Calculated properties

Al2AsN (P-4m2) by GGA-PBE -> V/N 16 Å³ per atom
Al2TaNbO8 (Cm) by GGA-PBE -> V/N 12 Å³ per atom
VTiCN (R3m), ε_[1-100] = -1%, uniaxial by PET-OMat-S (machine-learned potential) -> V/N 9 Å³ per atom
ruthenium dioxide (RuO2) (Pa-3), under an applied pressure of 6 GPa by GGA-PBEsol -> V/N 9 Å³ per atom; vs lab value: RuO2 (P42/mnm) at ambient pressure: volume 10.46 Å³/atom (diffraction)
Ba2TiSnO6 (P4mm), +1% biaxial strain in the (001) plane by GGA-PBE -> V/N 14 Å³ per atom
Pb3CdSe4 (C2/m), -1.5% (100) biaxial strain by PET-MAD-S 1.6 (machine-learned potential) -> V/N 27 Å³ per atom
L12 Ni3Fe (Pm-3m) by GGA-PBEsol -> V/N 11 Å³ per atom; vs lab value: volume 11.14 Å³/atom (diffraction)
HfZr2TiO8 (Cmm2), -1.5% (001) biaxial strain by PET-OMAD-S+D3(BJ) (machine-learned potential) -> V/N 12 Å³ per atom
Sn4Ge3Si5 (Cm) by GFN1-xTB (tight binding) -> V/N 27 Å³ per atom
SnGe3 (P3m1) by PET-OMat-S (machine-learned potential) -> V/N 27 Å³ per atom
CuAlCr4S8 (F-43m), +1% (111) biaxial strain by PET-OMat-S (machine-learned potential) -> V/N 18 Å³ per atom
SnSi2O6 (C222) by MACE-MPA-0 (machine-learned potential) -> V/N 16 Å³ per atom
Hf5C3Sn2 (C2/m), under an applied pressure of 3 GPa by LDA -> V/N 15 Å³ per atom
Ga2Al2SbAs3 (Amm2), ε_[010] = +0.75%, uniaxial by PET-OMat-S (machine-learned potential) -> V/N 25 Å³ per atom
GaAlPSb (R3m), -1% (0001) biaxial strain by MACE-MPA-0 (machine-learned potential) -> V/N 25 Å³ per atom
YAl3Ga2N6 (P3m1) by GGA-PBEsol -> V/N 10 Å³ per atom
MgZn3O4 (Cc), -1% (001) biaxial strain by GGA-PBEsol -> V/N 12 Å³ per atom
Mo3C2P (R32), +1% (0001) biaxial strain by PET-OMat-S (machine-learned potential) -> V/N 12 Å³ per atom
SnGeSiO6 (P2) by SevenNet-l3i5 (machine-learned potential) -> V/N 18 Å³ per atom
CaZrCo4Si4 (C2/m), ε_[010] = -1.5%, uniaxial by PET-OMat-S (machine-learned potential) -> V/N 14 Å³ per atom
GaAlP2 (R3m), R3m ordering, 12% unlike pairs by GGA-PBE -> V/N 21 Å³ per atom
InGaN2 (P3m1), ε_[0001] = -1%, uniaxial by PET-OMAD-S (machine-learned potential) -> V/N 13 Å³ per atom
HZO (HfZrO4) (I4_1/a) by revPBE -> V/N 12 Å³ per atom
B1 strontium sulfide, ε_[001] = +2%, uniaxial by GGA-PBEsol -> V/N 27 Å³ per atom; vs lab value: unstrained SrS (Fm-3m): volume 27.27 Å³/atom (diffraction)